Computed values

When In5CdPd2 in Amm2 is calculated with r2SCAN, the mass density is 8.702 g cm⁻³, the mean distance to the closest neighbouring atom is 2.796 angstrom, the a is 8.744 angstrom, the lattice parameter b is 4.003 angstrom, the lattice parameter c is 9.806 angstrom and the mean bond length at the In site for 3-fold coordination is 2.832 angstrom.

We ran r2SCAN on neutral platinum on the tantalum site in PtTa in P4/nmm (32-atom supercell) and found that its mean outward displacement of first-shell atoms from the defect site is 0.009 angstrom and its maximum host-atom displacement is 0.024 angstrom.

We ran HSE06+D3(BJ) on I substituting for Se (site 5 of 5) in Zr2Pt3S5Se5 in P3m1 (1 in 15) and found that its calculated largest E_g near the Fermi energy is 0.657 eV and its calculated occupied-unoccupied gap is 0.000 eV.

When the (0001) surface of InSn3 in P63/mmc (5.5 Å film) is calculated with PET-OMAD-S (machine-learned potential), the γ_surf is 0.3 J m-2.

When substitutional carbon on the phosphorus site (site 1 of 6) in ordered In0.5Al0.5P in Pm (1 of 12 replaced) is calculated with r2SCAN, the substitutional energy is 3.2 eV.

We ran LDA+SOC on a thin (001)-oriented layer of InAu3 (slab thickness of about 10 Å) and found that its work function φ is 5.0 eV.

When the (1 0 0) NiCuLaGe2 surface in P4/nmm (8.4 Å thick) is calculated with vdW-DF2 (remark: doubtful: it includes the strain energy of another functional's geometry), the γ_surf is 0.9 J m-2.

Experiment gives NbScO4 (P2/c) an optical gap of 4.8 eV (from a fit with excitons, not a Tauc plot, at room temperature, by diffuse reflectance, on a powder). When the (0 1 0) wolframite-type NbScO4 surface (5.7 Å thick) is calculated with HSE06, the calculated bandgap energy is 5.6 eV.

When the (1 0 0) Ag5Pt6 surface in C2/m (14.7 Å thick) is calculated with HSE06, the calculated bandgap energy is 0.0 eV.

We ran r²SCAN+SOC on a neutral Ca-on-Pd antisite (site 1 of 3) in Ca2Pd4Ga3Sb in P-4m2 (30-atom cell) and found that its near-Fermi-level density of states (DOS, window half-width ≈ 0.4 eV) is 0.419 states/eV per atom.

We ran N12 on the (100) surface of Ca3Zn in Pnma (11.8 Å film) and found that its work function φ is 2.5 eV.

We ran r²SCAN+rVV10 on the (0 0 1) VRb2Se5 surface in C2 (4.9 Å thick) (remark: not the ground state; doubtful: it includes the strain energy of another functional's geometry) and found that its γ_surf is 0.3 J m-2.